Calculated properties

MgZnTe2 (P3m1) by PBE => average volume per atom 32 Å³ per atom
HfZrO4 (P2_1/m) by PBEsol => average volume per atom 11 Å³ per atom
Zr2Ti3N5 (C2/m) by PBE => average volume per atom 11 Å³ per atom
alpha-cristobalite SiO2 (P41212) by SevenNet-0+D3(BJ) (machine-learned potential) => average volume per atom 14 Å³ per atom; vs lab value: volume = 14.27 Å³/atom (296 K, diffraction)
SnO2 (P3_121) by LDA => average volume per atom 15 Å³ per atom; vs lab value: SnO2 (P42/mnm): volume = 11.91 Å³/atom (diffraction)
TiCoCuAl (P4mm) by SevenNet-0 (machine-learned potential) => average volume per atom 13 Å³ per atom
TaNb2V3N6 (Amm2) by PET-OMAD-S (machine-learned potential) => average volume per atom 9 Å³ per atom
hexagonal NiTe by PBEsol => average volume per atom 18 Å³ per atom; vs lab value: volume = 18.45 Å³/atom (diffraction)
Cd6SSe2Te3 (Cm) by PBE => average volume per atom 32 Å³ per atom
ScH2Cl (P6/mmm) by PBE => average volume per atom 14 Å³ per atom
Sn4S6TeSe (R3m) by MACE-MPA-0+D3(BJ) (machine-learned potential) => average volume per atom 24 Å³ per atom
ScGa2AlN4 (P2/m) by MACE-MPA-0 (machine-learned potential) => average volume per atom 10 Å³ per atom
Sn3SiO8 (P2) by rigid-ion Morse (force field) => average volume per atom 11 Å³ per atom
Bi5SbTe9 (Cm) by r2SCAN+D3(BJ) => average volume per atom 35 Å³ per atom
HfSnGe2Si2N8 (P1) by PBEsol => average volume per atom 12 Å³ per atom
Hf2ZrS4Se2 (C2/m) by PET-OMAD-S+D3(BJ) (machine-learned potential) => average volume per atom 21 Å³ per atom
HfZr3TiN5 (Imm2) by RPBE => average volume per atom 12 Å³ per atom
HgZn2SeTe2 (P3m1) by PBEsol => average volume per atom 28 Å³ per atom
Co3Ge2S2 (R-3m) by PET-OMat-S (machine-learned potential) => average volume per atom 14 Å³ per atom
BiSbSeTe2 (R3m) by SevenNet-l3i5+D3(BJ) (machine-learned potential) => average volume per atom 31 Å³ per atom
LiLu2Pt (Fm-3m) by PET-OMAD-S (machine-learned potential) => average volume per atom 20 Å³ per atom
Sc6Al3InN10 (Pm) by PBEsol => average volume per atom 10 Å³ per atom
alpha-KHF2 by PET-MAD-S 1.6 (machine-learned potential) => average volume per atom 13 Å³ per atom; vs lab value: volume = 13.68 Å³/atom (diffraction)
CaHgAs (P-62m) by PBE => average volume per atom 25 Å³ per atom
Ti6C5N (C2/m) by LDA => average volume per atom 10 Å³ per atom
Fe3PtNi2 (C2/m) by MACE-MPA-0 (machine-learned potential) => average volume per atom 12 Å³ per atom
ZnS (Imm2) by PET-OMAD-S+D3(BJ) (machine-learned potential) => average volume per atom 19 Å³ per atom; vs lab value: ZnS (4-layer polytype, P63mc): volume = 19.81 Å³/atom (diffraction)
Ta3Sb (Pm-3n) by AM05 => average volume per atom 18 Å³ per atom; vs lab value: volume = 18.24 Å³/atom (diffraction)
Pd2NiIr5Si8 (Cm) by r2SCAN => average volume per atom 14 Å³ per atom
RuPd3 (Pm-3m) by PET-OMAD-S (machine-learned potential) => average volume per atom 14 Å³ per atom
Ge3Si5 (Amm2) by PET-MAD-S 1.6 (machine-learned potential) => average volume per atom 21 Å³ per atom
AgPd2AuSn2 (P-3m1) by SevenNet-0 (machine-learned potential) => average volume per atom 19 Å³ per atom